DFT results

| crystal | symmetry | experiment | method | remark | computed band gap [eV] |
|---|---|---|---|---|---|
| Ga2Zn3Ca3 | Cmcm, #63 | - | r²SCAN | - | 0.00 |
| AlGaS3 | Cc, #9 | - | HSE06 | - | 3.34 |
| Ti2CdO5 | Cmcm, #63 | - | HSE06 | - | 4.86 |
| Sn4TiO10 | P-1, #2 | - | HSE06 | - | 3.78 |
| Mn2CrO4 | C2/c | - | HSE06 | - | 2.65 |
| TaHf5C6 | C2/m, #12 | - | r²SCAN | - | 0.00 |
| La3BiS6 | R-3 | - | HSE06 | - | 3.07 |
| HgCu2GeSe3S | Cm, #8 | - | HSE06 | - | 0.62 |
| Rb2Zn5As4 | Cmcm | - | HSE06 | - | 1.05 |
| Tl3GeTe3 | P-1, #2 | - | HSE06 | - | 1.19 |
| Os2Sn3 | Pbcn | - | HSE06 | - | 0.69 |
| IrAg6F12 | R-3, #148 | - | r²SCAN | - | 0.00 |
| Sr5MoN5 | C2/m | - | HSE06 | - | 0.60 |
| Zn2Hg2Te3S | C2, #5 | - | HSE06 | - | 0.99 |
| HgTeI | C2/m | - | HSE06 | - | 1.31 |
| VCuF6 | P-1, #2 | - | r²SCAN | - | 0.60 |
| MnAg2GeSe4 | I-4, #82 | - | r²SCAN | - | 0.92 |
| AlScN2 | Pmc2_1, #26 | - | HSE06 | - | 4.26 |
| μ-Fe7Ta6 | - | - | r2SCAN+rVV10 | - | 0.00 |
| Sc2ZnSe4 spinel | - | band gap = 1.35 eV (powder, diffuse reflectance) | HSE06 | - | 0.99 |
| Sn2BeMgP4 | I-4, #82 | - | DD-r2SCANH with spin-orbit coupling | - | 1.98 |
| PbNb8O14 | Pbam | - | HSE06 | - | 0.85 |
| BaZrAs2O8 | C2/m, #12 | - | HSE06 | - | 5.74 |
| Ga2S5 | C2/m, #12 | - | HSE06 | - | 2.08 |
| BeCu2GeS4 | I-42m, #121 | - | HSE06 | - | 1.65 |
| ZnSmAsO | P4/nmm, #129 | band gap = 1.9 eV (optical) | r²SCAN | 4f levels left out | 1.35 |
| Be4Te3Se | P-43m, #215 | - | HSE06 | - | 2.68 |
| GaGeSe | R-3m, #166 | - | TASK | - | 1.32 |
| HgO | P6_3mc, #186 | HgO (Pnma): band gap = 1.9 eV (powder) | HSE06 | - | 0.00 |
| Be2Ge2As3P | C2, #5 | - | HSE06 | - | 1.31 |
| ZnCa4Se5 | R3m, #160 | - | DD-r2SCANH with spin-orbit coupling | - | 3.22 |
| SnRuPr | Pnma, #62 | - | r²SCAN | 4f levels left out | 0.00 |